Crystal & Symmetry & System & Functional & Remark & Result & observed \\
\hline
PbSb2O6-type MnSb$_2$O$_6$ & - & - & DFT (r2SCAN) & - & total magnetic moment per atom 0.00 μ_B/atom & saturation moment per atom = 0.5444 μB (powder, in a saturating field, 2.4 K, pulsed-field magnetisation up to 25 T) \\
stannite CuZn$_2$GaSe$_4$ & I-42m & - & strained cells' levels (r2SCAN, without spin-orbit coupling) & - & CBM deformation potential E$_{def}$ 6.5 eV & - \\
FeTiTaO6 & P42nm & (110) surface & r2SCAN+U & - & γ$_{surf}$ 0.84 J/m2 & - \\
bismuthinite (Bi$_2$S$_3$) & - & spin polarization neglected & r2SCAN+rVV10 & - & calculated energy band gap 1.61 eV & Bi2S3 (orthorhombic, Pnma): band gap = 1.3 eV \\
tetragonal Ag$_2$CdSnTe$_4$ & I-4 & - & hybrid DFT (HSE06) & - & total magnetic moment per atom 0.00 μ_B/atom & - \\
ZnGeN2 & I-42d & temperature: 300 & Boltzmann equation in PET-MAD, on a structure that the potential relaxed and DFT didn't & - & orientationally averaged κ$_{ph}$ at T = 300 K from the BTE with MLIP force constants 64.36 W/m·K; κ$_L$ along the highest-κ$_L$ direction (BTE, MLIP, 300 K) 67.41 W/m·K; lowest directional lattice thermal conductivity at 300 K from the Boltzmann transport equation with a machine-learning interatomic potential 62.84 W/m·K; max-to-min anisotropy ratio of the phonon thermal conductivity at 300 K from BTE calculations with a machine-learned force field 1.07; average lattice thermal conductivity without isotope scattering at 300 K from the Boltzmann transport equation with a machine-learned interatomic potential 70.99 W/m·K; phonon ⟨Γ/ω⟩ at 300 K (MLIP, BTE) 0.62 % & - \\
wurtzite-stannite Cu$_2$GeS$_4$Zn & #31 & - & hybrid DFT (HSE06) & - & calculated minimum direct band gap 1.82 eV & smallest direct gap = 2.38 eV (300 K, electrolyte electroreflectance) \\
C15 LaMg2 & Fd-3m & (110) surface & DFT (r2SCAN) & - & γ$_{surf}$ 0.94 J/m2 & - \\
high-temperature V$_3$O$_5$ & C2/c & - & DFT (r2SCAN) & - & lowest principal plasma energy 1.17 eV; second-largest principal plasma energy ħω_p as a fraction of the largest 0.88; solar-weighted absorptance of a planar surface 67 %; light transmittance τ$_v$ of a layer of thickness 10 nm under daylight illumination 90 %; −Re(ε)/Im(ε) at a wavelength of 633 nm 0.18; reflectivity at 633 nm 26 % & - \\
cubic antiperovskite Ca$_3$SbN & - & - & AMSET (on r2SCAN's bands) & - & electron mobility (μ$_e$) in the PD 100.6 cm² V⁻¹ s⁻¹; hole mobility in the photodiode 149.9 cm² V⁻¹ s⁻¹ & - \\
hexagonal Nb$_2$CdC & P6$_3$/mmc & - & DFT (r2SCAN) & - & ΔE$_f$ -0.40 eV per atom & - \\
orthorhombic Hf$_2$ZrN & Immm & - & DFT (r2SCAN) & - & ΔE$_f$ -0.98 eV per atom & - \\
tetragonal PbBiO$_2$I & I4mm & - & HSE06, with r2SCAN's spin-orbit correction & - & calculated photodiode E$_g$ 2.05 eV & - \\
monoclinic Sr$_2$FeTaO$_6$ & P2$_1$/c & (0 0 1) surface & DFT (r2SCAN) & - & ionization potential 3.99 eV & - \\
trigonal Sb$_2$Br$_9$ & P-3m1 & - & r2SCAN+rVV10 & - & V/N 40.1 Å^3/atom & - \\
monoclinic CuNiV$_4$O$_{12}$ & C2 & - & Boltzmann equation in the hybrid HSE06 & - & wave-like tunneling fraction of κ$_L$ at 300 K from the Boltzmann transport equation with HSE06 23.23 %; mean phonon Γ/ω (HSE06, 300 K) 4.3 % & - \\
tetragonal VMo$_5$B$_4$ & P4/m & - & DFT (r2SCAN) & - & relative spread of the superconducting gap over the Fermi surface (r2SCAN, with any SOC correction) 34 %; clean-limit London penetration depth (r2SCAN, with any spin-orbit correction) 49 nm; clean-limit coherence length (r2SCAN, with any SOC correction) 122 nm; electron–phonon coupling constant times mean square phonon energy 686 meV²; Allen-Dynes logarithmic average frequency ω$_{ln}$ (r2SCAN, any SOC correction included) 28.6 meV & - \\
Sr2RhHfO6 & C2/m & (100) surface & DFT (r2SCAN) & - & γ$_{surf}$ 1.33 J/m2 & - \\
Ca2ZrTiSi2O10 & P-1 & - & DFT (r2SCAN) & - & V/N 12.1 Å^3/atom & - \\
orthorhombic SrZnF$_4$ & Cmc2$_1$ & - & r2SCAN+rVV10 & - & V/N 13.4 Å^3/atom & SrZnF4 (I41/a): volume = 14.42 Å³/atom (diffraction) \\
orthorhombic Ca$_3$Cu$_4$Zn$_4$ & Immm & spin-orbit: if heavy & r2SCAN with the coupling to phonons & - & electronic heat capacity coefficient calculated with r2SCAN, after any correction for spin-orbit interaction 13.45 mJ/(mol K²) & - \\
monoclinic CaGd$_4$O$_7$ & C2/m & - & DFT (r2SCAN) & the magnetic order is undecided & largest site-resolved magnetic moment 6.85 Bohr magnetons; saturation magnetisation μ_0M_s 0.45 T; energy by which FM order is favored over the best competing order -4 meV per magnetic atom & - \\
orthorhombic ZnTi$_4$N$_3$ & Cmcm & (0 0 1) surface & DFT (r2SCAN) & - & workfunction 3.39 eV & - \\
trigonal MgSb$_4$Te$_7$ & P-3m1 & - & Boltzmann equation in r2SCAN+rVV10 & - & relative coherence contribution to the lattice thermal conductivity at 300 K (BTE, r2SCAN) 15.29 %; mean fractional phonon linewidth at T = 300 K from r²SCAN Boltzmann transport calculations 3.55 %; lattice thermal conductivity (κ$_{xx}$ + κ$_{yy}$ + κ$_{zz}$)/3 at 300 K (r2SCAN, BTE) 1.25 W/m·K & - \\